DFT results

CdI2-type Te2Ti by HSE06+D3(BJ) (remark: without LO-TO splitting) => highest-frequency Γ mode without LO–TO splitting 315 cm^-1
CGe3Si2 (P3m1), (11-20)-plane biaxial strain: +2.4%, cell clamped out of plane by LDA => calculated band gap 0.0 eV
Pb5Se7 (C2/m), on the lattice of Sn5Se7 by r2SCAN => density of states N(E) averaged over approximately E_F ± 0.4 eV 0.409 states/eV per atom
L10 MnPd (P4/mmm), -0.5% biaxial strain in the (001) plane by LDA => net magnetization 0.0 μ_B/atom
CdCsNaTe2 (I-4m2) by PET-OMat-S (machine-learned potential) => volume 38 A^3/atom
Ti2NbTe2 (I4/mmm), on the lattice of Hf2NbTe2 by vdW-DF2 (remark: without LO-TO splitting) => highest-frequency Γ mode without LO–TO splitting 220 cm^-1
GeO4Si (Cc), (001) plane strained biaxially by -0.8% by r2SCAN0 => calculated min. direct gap 7.864 eV
Se3Zr (P21/m), (001) plane strained biaxially by -1.5% by rVV10 (remark: without LO-TO splitting) => highest-frequency Γ mode without LO–TO splitting 271 cm^-1; vs expt.: unstrained Se3Zr (monoclinic quasi-1D Se3Zr, P21/m): highest zone-centre phonon = 300 cm⁻¹ (Raman scattering)
SrAu4P2 (R-3m) by PBEsol (remark: without LO-TO splitting) => highest-frequency Γ mode without LO–TO splitting 226 cm^-1
Ba2FeO6Ta (Fm-3m) by r2SCAN (remark: not the ground state) => volume 13 A^3/atom
Sc2MoB6 (P6/mmm) by PBEsol => B_0 242 GPa
CFO3RbTl2 (P21/m) by SevenNet-0 (machine-learned potential) => Γ-point frequency of the computational cell's topmost phonon branch 1374 cm^-1
Al2BaGaInSr (Imm2) by r2SCAN => density of states N(E) averaged over approximately E_F ± 0.4 eV 0.286 states/eV per atom, Γ-point frequency of the computational cell's topmost phonon branch 258.2 cm^-1, mixing energy relative to BaSrGa2Al2 and BaSrIn2Al2 in the P4mm structure 6.387 meV atom⁻¹
Al5Ga2P4Sb3 (R3m), (11-20)-plane biaxial strain: +4.5%, cell clamped out of plane by PBE0+SOC => total energy per atom referenced to zero strain 49.02 meV atom⁻¹, mean in-plane stress (negative in compression) 6.649 GPa
HfZr2C3 (P3m1), -0.8% biaxial strain in the (0001) plane by SevenNet-l3i5 (machine-learned potential) (remark: without LO-TO splitting) => highest-frequency Γ mode without LO–TO splitting 572 cm^-1
Br8Cd2GeSn (P-1) by r2SCAN+SOC (remark: doubtful: it includes the strain energy of another functional's geometry) => mixing energy relative to CdGeBr4 and CdSnBr4 in the C2/m structure 3.370 meV atom⁻¹